* ScGaO₃ (R3c, #161): MACE-MPA-0 (machine-learned potential) atomic volume 11.0 Å3/atom
* α-molybdenum diboride (P6/mmm, #191), -1% biaxial strain parallel to (0001): PBEsol unit-cell edge length a 2.986 Å, unit cell dimension c 3.319 Å, ρ 7.615 g/cm³, mean nearest-neighbour distance 1.947 Å, shortest bond length from B to its first coordination sphere 1.724 Å, distance from B to its farthest first-shell neighbor 1.724 Å; vs expt.: unstrained MoB2 (AlB2 type, P6/mmm): a = 3.05, c = 3.113 Å (high-temperature form); unstrained MoB2 (hexagonal, P6/mmm): density = 7.8 g/cm³
* Pt3NiSi4 (Pm), +3% biaxial strain in the (001) plane: PBE distance from Ni to its farthest first-shell neighbor 2.908 Å, εzz (z normal to the (001) plane) -2.823 %
* Ru2FeV (Fm-3m): revPBE calculated VBM–CBM gap 0.00 eV
* fcc elemental magnesium: optB88-vdW atomic volume 22.8 Å3/atom; vs expt.: Mg (P63/mmc): volume = 23.24 Å³/atom (diffraction)
* HfTiS₂Se₂, freestanding sheet: PBEsol unit-cell edge length a 3.527 Å, b lattice parameter 6.117 Å, mean nearest-neighbour distance 2.488 Å, distance between the outermost atomic planes 3.251 Å, shortest bond length from Se to its first coordination sphere 2.560 Å, distance from Se to its farthest first-shell neighbor 2.631 Å
* Ca₂YNbO₆ (Cc, #9): PBE enthalpy of formation -3.04 eV/atom
* InGa₅P₃As₃ (P3m1, #156), under 3 GPa pressure: PBEsol hole effective mass (harmonic mean over directions) 0.128 m₀
* ScYO₃ (R32, #155): r2SCAN (remark: doubtful) electron effective mass m* 2.53 m₀
* CoPdSbAs (Pmm2, #25), +2.4% biaxial strain parallel to (001): PBEsol direction-averaged in-plane stress σip (positive for tension) 3.777 GPa
* RuFeS₄ (P2/m, #10), +1% biaxial strain parallel to (010): PBE calculated VBM–CBM gap 0.75 eV
* ordered SnSe₀.₅Te₀.₅ (P2₁/m, #11): r²SCAN+rVV10 mean distance between the tin site and the 3 closest atoms 2.874 Å
* Na2HCl (R-3m): PBEsol+D3(BJ) elastic-constant Debye temperature TD 370.1 K
* Mo4GaSe8 (F-43m): PBE maximum site-projected spin moment 0.247 Bohr magnetons
* WSSe (R3m, #160), -0.75% biaxial strain parallel to (0001): GFN1-xTB (tight binding) elastic strain energy 1.379 meV per atom, direction-averaged in-plane stress σip (positive for tension) -1.718 GPa
* CdZn₂Te₃ (I4̄m2, #119), shear strain of +3% between the [001] and [110] directions: PBE elastic strain energy 2.170 meV per atom, shear stress τ 0.733 GPa
* rock-salt caesium fluoride (Fm3̄m, #225): PBEsol atomic volume 26.3 Å3/atom; vs expt.: volume = 27.11 Å³/atom (diffraction)
* Cr₂F₃Cl₃, freestanding sheet, in-plane uniaxial ε = +2.4%, ⊥ shortest lattice translation: PBE (remark: doubtful) IP 6.31 eV
* Co5Pd2 (C2/m), +3% biaxial strain in the (100) plane: PBEsol (remark: doubtful) elastic strain energy 22.90 meV per atom
* MgLi2SiS4 (Pmn21): PBE (remark: doubtful) hole effective mass (harmonic mean over directions) 1.486 m₀
* SrSc₂NbO₆ (R32, #155), under 1.5 GPa pressure: PBEsol density of states at the Fermi level 0.586 states/eV per atom
* fluorite thorium(IV) oxide, shear strain of +3.6% between the [001] and [110] directions: HSEsol calculated VBM–CBM gap 6.05 eV; vs expt.: unstrained ThO2 (fluorite (cubic), Fm-3m): band gap = 5.4 eV (single crystal, spectroscopic ellipsometry)
* SrAl2ZrO6 (P4/mmm), at 4 GPa: r²SCAN+D3(BJ) atomic volume 9.7 Å3/atom
* ReNi2Zn (Pmmm): PET-OMat-S (machine-learned potential) bulk elastic modulus 197 GPa
* CoNiCu₂ (P3m1, #156), (0001) biaxial strain, ε∥ = -3%, ε⊥ = 0: EAM (force field) elastic strain energy 26.28 meV per atom, direction-averaged in-plane stress σip (positive for tension) -13.39 GPa
* Ag₅AuIn₂ (C222, #21): PBEsol unit-cell edge length a 5.812 Å, b lattice parameter 8.373 Å, unit cell dimension c 5.830 Å, ρ 11.31 g/cm³, mean nearest-neighbour distance 2.906 Å, shortest bond length from Ag to its first coordination sphere 2.906 Å
* SnGe₂SiO₈ (Cmmm, #65), uniaxial ε_[100] = -1.5%, ε⊥ = 0: PBEsol lowest ω_opt(Γ) (< 0 if imaginary) 141.7 1/cm, mean clamped-ion dielectric constant 4.183, long-wavelength index of refraction (isotropic average) 2.045
* calcium nitride fluoride (P3̄m1, #164): PBE C11 137.4 GPa, C12 45.54 GPa, C13 7.14 GPa, C33 151.6 GPa, C44 -0.68 GPa
* hcp yttrium (P6₃/mmc, #194), -1.2% biaxial strain parallel to (0001): PET-OMat-S (machine-learned potential) elastic strain energy 1.794 meV per atom, direction-averaged in-plane stress σip (positive for tension) -0.734 GPa
* ordered Sn₀.₄Ge₀.₂Si₀.₄ (R3m, #160): MACE-MPA-0 (machine-learned potential) atomic volume 26.3 Å3/atom
* yttrium monoaluminate (Imma, #74), +1% biaxial strain parallel to (001): PBE electron effective mass m* 0.80 m₀
* MoRu₂ (Fd3̄m, #227): WC average DOS within approximately ±0.2 eV of the Fermi level 1.407 states/eV per atom